First-principles data

When the (10-10) surface of InGaS3 (space group R32) (3.7 Å film) is calculated with DFT (PBE), the ionization potential is 6.29 eV.
When the rhombohedral bismuth(0001) surface (space group R-3m) (15.3 Å film) is calculated with DFT-LDA, the average nearest-neighbor distance is 3.051 Å, the extent of the slab's atomic coordinates along the surface normal is 13.21 Å and the minimum nearest-neighbour distance is 3.050 Å.
When the KIn2Ga2(1 0 0) surface (space group I4/mmm) (9.2 Å film) is calculated with r2SCAN meta-GGA (remark: doubtful), the mean density of states in a window of roughly ±0.2 eV centred on EF is 0.394 states/eV per atom.
We ran MACE-MPA-0 (machine-learned potential) on P_C in rock salt hafnium carbide (1 in 16) and found that its substitutional energy is 0.70 eV.
We ran DFT-LDA on the BeCdHgSe3(11-20) surface (space group P3m1) (8.1 Å film) and found that its ionization potential is 5.89 eV.
We ran DFT (PBE) on the Cd5SSe4(1 0 0) surface (space group Imm2) (4.3 Å film) and found that its conduction band minimum below the vacuum level is 3.88 eV.
When barium iron niobate (Ba2FeNbO6) (space group P4/mmm) is calculated with DFT (PBEsol) (remark: not the ground state), the mean density of states in a window of roughly ±0.4 eV centred on EF is 0.229 states/eV per atom, the DOS spin polarization near EF is -35.53 % and the max. atomic spin moment ms is 3.105 Bohr magnetons.
We ran PET-OMAD-S (machine-learned potential) on In3GaAl2P6 (space group P1) and found that its K0 is 73 GPa.
We ran DFT (PBE) on neutral S_Se (site 3 of 3) in Cd8S4Se3Te (space group Pm) (32-atom cell) and found that its calculated electronic gap between occupied and empty levels is 0.162 eV.
We ran DFT-LDA on I_Se in 1T-platinum diselenide (1 in 18) (remark: doubtful: it includes the strain energy of another functional's geometry) and found that its substitutional energy is 0.56 eV.
When the GeSiO4(0 1 0) surface (space group Cmmm) (12.3 Å film) is calculated with PET-OMAD-S (machine-learned potential), the specific surface energy is 1.09 J/m^2.
When neutral V_Co in Co2NiAl3 (space group P-3m1) (36-atom cell) is calculated with DFT (PBE), the mean density of states in a window of roughly ±0.4 eV centred on EF is 0.523 states/eV per atom, the DOS spin polarization near EF is 6.83 % and the max. atomic spin moment ms is 0.606 Bohr magnetons.
We ran PET-OMat-S (machine-learned potential) on Cs4SnPb3I12 (space group Pm) and found that its modulus of rigidity (Hill average) is 4.37 GPa, its Young's modulus (Voigt–Reuss–Hill average) is 11.32 GPa, its highest zone-center phonon frequency of the computed cell is 121.2 cm^-1, its mixing enthalpy with respect to Pnma CsPbI3 and Pnma CsSnI3 is 0.121 meV atom⁻¹, its VRH Poisson's ratio is 0.295 and its longitudinal acoustic velocity (polycrystalline average) is 1.766 km s⁻¹.
We ran HSE06@PBE on the rhombohedral germanium selenide(11-20) surface (space group R3m) (9.8 Å film) and found that its calculated smallest valence-to-conduction band gap at the same k-point is 1.145 eV. Experiment gives bulk GeSe (Pnma) a smallest direct gap of 1.15 eV (single crystal, room-temperature absorption).
We ran DFT (PBEsol) on the (001) surface of MnP-type CrP (space group Pnma) (11.8 Å film) (remark: doubtful) and found that its average nearest-neighbor distance is 2.278 Å, its extent of the slab's atomic coordinates along the surface normal is 10.88 Å and its minimum nearest-neighbour distance is 2.256 Å.
When the Ba2LaTaO6(0 1 0) surface (space group C2/m) (6.1 Å film) is calculated with DFT (PBEsol), the specific surface energy is 0.98 J/m^2.
We ran DFT (PBEsol) on As_Te (site 6 of 6) in MgZn5Te6 (space group P1) (1 in 12) and found that its a is 4.231 Å, its unit-cell edge length b is 7.099 Å, its unit cell dimension c is 11.47 Å, its average of the 4 shortest interatomic distances from the doping site is 2.471 Å and its per-atom volume change ΔV/V0 is -2.055 %.
We ran HSE06@PBE on the beta-gallium nitride(1 1 0) surface (7.9 Å film) and found that its conduction band minimum below the vacuum level is 3.88 eV. In the lab, GaN (P63mc) shows an electron affinity of 4.11 eV (n-type).
We ran LDA (VWN) on an atomically thin sheet of lead selenide (PbSe) (space group Cmcm) (1 layer) and found that its calculated bandgap energy is 1.25 eV. Experiment gives bulk PbSe (NaCl type, Fm-3m) a band gap of 0.26 eV (at L).
We ran PBE+rVV10L on Ge2BiSbTeSe4 (space group Cm) (remark: doubtful: it includes the strain energy of another functional's geometry) and found that its heat of formation is -0.22 eV per atom.
When an atomically thin sheet of gallium(II) sulfide (GaS) is calculated with PBE+D3(BJ), the ionization potential is 6.37 eV.
When Hf_Y in yttrium hexaboride (YB6) (space group Pm-3m) (1 in 8) is calculated with r2SCAN meta-GGA, the substitutional energy is 3.88 eV.
When the TaTiRu2(1 1 0) surface (space group P4/mmm) (6.5 Å film) is calculated with DFT (PBE) (remark: doubtful: it includes the strain energy of another functional's geometry), the specific surface energy is 2.29 J/m^2.
We ran DFT (PBE) on the HfPdSi(0 0 1) surface (space group Pnma) (11.4 Å film) and found that its workfunction is 3.85 eV.